DFT results

Ti₆TaIn₅ in Cmmm by r²SCAN → unit cell dimension a 4.321 angstrom, unit cell dimension b 13.17 angstrom, cell length c 7.890 angstrom
Ni₂SnAs in Pmmn by r²SCAN → unit cell dimension a 3.737 angstrom, unit cell dimension b 5.067 angstrom, cell length c 6.509 angstrom, density 8.382 g/cm^3, mean nearest-neighbour distance 2.439 angstrom, minimum atomic pair distance r_min 2.379 angstrom
Zr6RhBi2 in P-62m, Ge substituting for Bi, 1 in 6 by r²SCAN → unit cell dimension a 7.924 angstrom, cell length c 3.670 angstrom, mean distance between the dopant and its 9 nearest neighbours 2.937 angstrom, volumetric strain based on volume per atom -1.724 %
SrMgSe₂ in R3̄m, rubidium incorporated on the strontium sublattice, 1 in 7 by r²SCAN → unit cell dimension a 4.168 angstrom, cell length c 20.50 angstrom, mean distance between the dopant and its 6 nearest neighbours 3.218 angstrom, volumetric strain based on volume per atom 1.266 %
In₆AlN₇ in R3m by r²SCAN → unit cell dimension a 3.469 angstrom, cell length c 59.85 angstrom
In2PSb in P3m1, Ge substituting for P, 1 in 9 by r²SCAN → unit cell dimension a 4.379 angstrom, cell length c 7.320 angstrom, mean distance between the dopant and its 4 nearest neighbours 2.624 angstrom, volumetric strain based on volume per atom 0.292 %
MoTaS₄ in P6̄m2, phosphorus incorporated on the sulfur sublattice (next to 3 Mo), 1 in 16 by r²SCAN+rVV10 → unit cell dimension a 3.266 angstrom, cell length c 12.20 angstrom, mean distance between the dopant and its 3 nearest neighbours 2.414 angstrom, volumetric strain based on volume per atom -0.302 %
CsRb₃K₂As₂ in P3m1 by r²SCAN → unit cell dimension a 5.904 angstrom, cell length c 11.06 angstrom
VNiSi in P3m1, indium incorporated on the silicon sublattice (next to 4 Ni), 1 in 12 by r²SCAN → unit cell dimension a 3.832 angstrom, cell length c 9.775 angstrom, mean distance between the dopant and its 4 nearest neighbours 2.485 angstrom, volumetric strain based on volume per atom 2.098 %
NbTi₃O₈ in Cm, phosphorus incorporated on the oxygen sublattice (site 3 of 8), 1 in 24 by r²SCAN → unit cell dimension a 10.62 angstrom, unit cell dimension b 3.801 angstrom, cell length c 7.859 angstrom, mean distance between the dopant and its 3 nearest neighbours 2.287 angstrom, volumetric strain based on volume per atom 3.628 %
TiCu2Al in Fm-3m, Ta substituting for Ti, 1 in 8 by r²SCAN → unit cell dimension a 5.989 angstrom, mean distance between the dopant and its 8 nearest neighbours 2.622 angstrom, volumetric strain based on volume per atom 0.449 %
body-centered cubic V, substitutional zinc, 1 in 32 by r²SCAN → unit cell dimension a 2.983 angstrom, mean distance between the dopant and its 8 nearest neighbours 2.640 angstrom, volumetric strain based on volume per atom 0.056 %
MnAlSi in P4/nmm, lead incorporated on the aluminum sublattice, 1 in 8 by r²SCAN → unit cell dimension a 3.842 angstrom, cell length c 5.887 angstrom, mean distance between the dopant and its 9 nearest neighbours 2.781 angstrom, volumetric strain based on volume per atom 3.962 %
Ta₃W₃Mo in Cm by r²SCAN → unit cell dimension a 4.599 angstrom, unit cell dimension b 3.207 angstrom, cell length c 15.96 angstrom
Li₂RaSnSe₄ in I4̄2m by HSE06 → unit cell dimension a 7.155 angstrom, cell length c 8.795 angstrom, density 4.974 g/cm^3, mean nearest-neighbour distance 2.668 angstrom, minimum atomic pair distance r_min 2.526 angstrom
tausonite (SrTiO₃), calcium incorporated on the strontium sublattice, 1 in 8 by r²SCAN (remark: doubtful: the cell's symmetry or starting geometry may have kept it from a lower structure) → unit cell dimension a 3.900 angstrom, mean distance between the dopant and its 12 nearest neighbours 2.737 angstrom, volumetric strain based on volume per atom -0.515 %
VMo₇ in P4/mmm, chromium incorporated on the molybdenum sublattice (site 2 of 4), 1 in 28 by PBEsol → unit cell dimension a 4.383 angstrom, cell length c 6.199 angstrom, mean distance between the dopant and its 8 nearest neighbours 2.647 angstrom, volumetric strain based on volume per atom -0.820 %
CrRu2Zn in P4/mmm by r²SCAN → unit cell dimension a 2.914 angstrom, cell length c 6.105 angstrom
RbAuTe in P6₃/mmc, arsenic incorporated on the tellurium sublattice, 1 in 8 by r²SCAN → unit cell dimension a 4.671 angstrom, cell length c 10.60 angstrom, mean distance between the dopant and its 3 nearest neighbours 2.485 angstrom, volumetric strain based on volume per atom -1.480 %
Cd7ZnS8 in Amm2, P substituting for S (site 1 of 6), 1 in 16 by r²SCAN → unit cell dimension a 4.059 angstrom, unit cell dimension b 8.192 angstrom, cell length c 23.64 angstrom, mean distance between the dopant and its 4 nearest neighbours 2.514 angstrom, volumetric strain based on volume per atom -0.017 %
InGeTe₃ in R3̄ by HSE06+D3 → unit cell dimension a 7.119 angstrom, cell length c 21.87 angstrom, density 5.919 g/cm^3, mean nearest-neighbour distance 2.624 angstrom, average spacing between neighboring layers 7.290 angstrom; vs experiment: a = 7.086, c = 21.206 Å (single crystal)
WFePd₆ in P4/mmm, copper incorporated on the iron sublattice, 1 in 4 by r²SCAN → unit cell dimension a 3.888 angstrom, cell length c 7.746 angstrom, mean distance between the dopant and its 12 nearest neighbours 2.777 angstrom, volumetric strain based on volume per atom -0.135 %
Pt₂NiAl₃ in R3m, indium incorporated on the aluminum sublattice (site 1 of 3), 1 in 12 by r²SCAN → unit cell dimension a 4.076 angstrom, cell length c 21.00 angstrom, mean distance between the dopant and its 4 nearest neighbours 2.623 angstrom, volumetric strain based on volume per atom 2.035 %
Ti₅MoCu₂ in I4/mmm by r²SCAN → unit cell dimension a 4.460 angstrom, cell length c 12.29 angstrom, density 6.280 g/cm^3, mean nearest-neighbour distance 2.691 angstrom, minimum atomic pair distance r_min 2.682 angstrom
Sr₃CoZnO₆ in R3̄c, indium incorporated on the zinc sublattice, 1 in 4 by r²SCAN → unit cell dimension a 9.522 angstrom, cell length c 10.88 angstrom, mean distance between the dopant and its 6 nearest neighbours 2.187 angstrom, volumetric strain based on volume per atom 1.087 %
Sb3AsS6 in P21/m, Br substituting for S (site 3 of 6), 1 in 24 by r²SCAN+D3(BJ) → unit cell dimension a 11.49 angstrom, unit cell dimension b 3.775 angstrom, cell length c 12.13 angstrom, mean separation between the doped site and its nearest neighbour (NN) 2.683 angstrom, volumetric strain based on volume per atom 3.978 %
PuSb in Fm-3m by PBEsol → unit cell dimension a 6.135 angstrom, density 10.53 g/cm^3, mean nearest-neighbour distance 3.067 angstrom, minimum atomic pair distance r_min 3.067 angstrom; vs experiment: a = 6.241 Å (diffraction), density = 9.86 g/cm³ (fcc)
La₃B₂N₄ in Immm by r²SCAN → unit cell dimension a 3.632 angstrom, unit cell dimension b 6.419 angstrom, cell length c 11.00 angstrom
Hf₂CrMn₃ in R3̄m by PBEsol → unit cell dimension a 4.960 angstrom, cell length c 11.65 angstrom, density 11.51 g/cm^3, mean nearest-neighbour distance 2.546 angstrom, mean bond length at the Hf site for 16-fold coordination 2.901 angstrom
CoZnSn, (100) film, about 10 Å thick (on the ordered crystal's own axes) by PBEsol → unit cell dimension a 5.020 angstrom, unit cell dimension b 5.020 angstrom, mean nearest-neighbour distance 2.453 angstrom, thickness t measured between outermost atomic centres 8.620 angstrom
RuCu₃Al₈ in Pm3̄m, lithium incorporated on the copper sublattice, 1 in 6 by r²SCAN → unit cell dimension a 5.808 angstrom, mean distance between the dopant and its 8 nearest neighbours 2.628 angstrom, volumetric strain based on volume per atom 1.591 %
YNi₂CuGa₄ in R3̄m by r²SCAN → unit cell dimension a 4.064 angstrom, cell length c 25.66 angstrom, density 7.449 g/cm^3, mean nearest-neighbour distance 2.527 angstrom, minimum atomic pair distance r_min 2.457 angstrom